First-principles data

[r²SCAN] MoYRa2O6 (Fm-3m, #225): volume per atom = 15.2 A^3/atom
[MS1] BiAu2In (Pm, #6): volume per atom = 22.3 A^3/atom
[BEEF-vdW] L12 Pt3Cr (Pm-3m, #221), -1.5% biaxial strain in the (001) plane: volume per atom = 15.0 A^3/atom [observed: unstrained Pt3Cr (Pm-3m): volume = 14.52 Å³/atom (diffraction)]
[PET-OMat-S (machine-learned potential)] Ga4HgSb4Te (R3m, #160), -1% uniaxial strain along [11-20]: volume per atom = 31.1 A^3/atom
[GGA-PBEsol] Al2NP (Pmm2): volume per atom = 14.5 A^3/atom
[rev-vdW-DF2] La2PSb (R-3m, #166): volume per atom = 31.1 A^3/atom
[EAM (force field)] CuAl (P6/mmm, #191), +1.2% uniaxial strain along [1-100]: volume per atom = 14.9 A^3/atom [observed: unstrained CuAl (C2/m): volume = 14.03 Å³/atom (diffraction)]
[HSEsol] cubic perovskite lanthanum ferrite: volume per atom = 11.7 A^3/atom [observed: LaFeO3 (Pnma): volume = 12.10 Å³/atom (50 K, diffraction)]
[r²SCAN] SnCdNaKS4 (I-4, #82): volume per atom = 26.8 A^3/atom
[PBEsol+D3(BJ)] NaSbSe2 (R-3m, #166): volume per atom = 24.6 A^3/atom
[GGA-PBEsol] KNaTa2O6 (Fm-3m), -3% biaxial strain in the (001) plane: volume per atom = 11.9 A^3/atom
[r²SCAN] PtV (P21/m, #11): volume per atom = 14.0 A^3/atom [observed: PtV (P4/mmm): volume = 14.08 Å³/atom (diffraction)]
[HSE] Zn3MgCsP3 (Pmm2, #25): volume per atom = 22.6 A^3/atom
[GGA-PBEsol] LaBaN (P4/nmm, #129): volume per atom = 30.2 A^3/atom
[rigid-ion Morse (force field)] cubic perovskite strontium metasilicate, +3% uniaxial strain along [110]: volume per atom = 10.6 A^3/atom [observed: unstrained SrSiO3 (C2/c): volume = 14.92 Å³/atom (293 K, diffraction)]
[r²SCAN] Si2CN4 (Aea2, #41), -1% biaxial strain in the (001) plane: volume per atom = 13.0 A^3/atom
[vdW-DF-C09] germanium monoxide (I4/m, #87): volume per atom = 16.7 A^3/atom
[HISS] SrAg2GaSn (I4mm): volume per atom = 23.9 A^3/atom
[HSE06+D3(BJ)] ZrSn2S2Se4 (C2/m), at 1 GPa: volume per atom = 23.0 A^3/atom
[PET-MAD-S 1.6 (machine-learned potential)] ZrLiCsBr4Cl2 (C2, #5): volume per atom = 35.6 A^3/atom
[DFT-LDA] Zn3MgSe2Te2 (Amm2, #38): volume per atom = 25.6 A^3/atom
[PET-MAD-S 1.6 (machine-learned potential)] Ca4Li2Na2SbAsP2 (Pm, #6): volume per atom = 26.4 A^3/atom
[vdW-DF-C09] AlZn3Ni3 (R-3m, #166): volume per atom = 12.7 A^3/atom
[HISS] Al3Te2Se (C2/m, #12): volume per atom = 22.9 A^3/atom
[r²SCAN] CaPbF6 (R-3) (remark: doubtful: two programs disagree under PBEsol): volume per atom = 16.9 A^3/atom
[HISS] Mn2Sr2OSe2F2 (I4/mmm, #139): volume per atom = 18.1 A^3/atom
[PET-OMat-S (machine-learned potential)] PdCoGe4 (R-3m, #166) (remark: doubtful: it relaxed to a cell whose proportions differ from the given one's by over 8%): volume per atom = 16.8 A^3/atom
[DFT-LDA] Al2BeTe3Se (P1, #1), -3% uniaxial strain along [100]: volume per atom = 25.8 A^3/atom
[r²SCAN] trigonal lithium niobate, -0.5% biaxial strain in the (11-20) plane: volume per atom = 10.5 A^3/atom [observed: unstrained LiNbO3 (R3c): volume = 10.62 Å³/atom (293 K, diffraction)]
[GGA-PBEsol] SiSn (P63mc), -0.5% biaxial strain in the (0001) plane: volume per atom = 26.7 A^3/atom
[OFR2] YPd2Al (P63/mmc), at 6 GPa: volume per atom = 17.5 A^3/atom
[r²SCAN] GaIn2PAs2 (P3m1, #156): volume per atom = 25.7 A^3/atom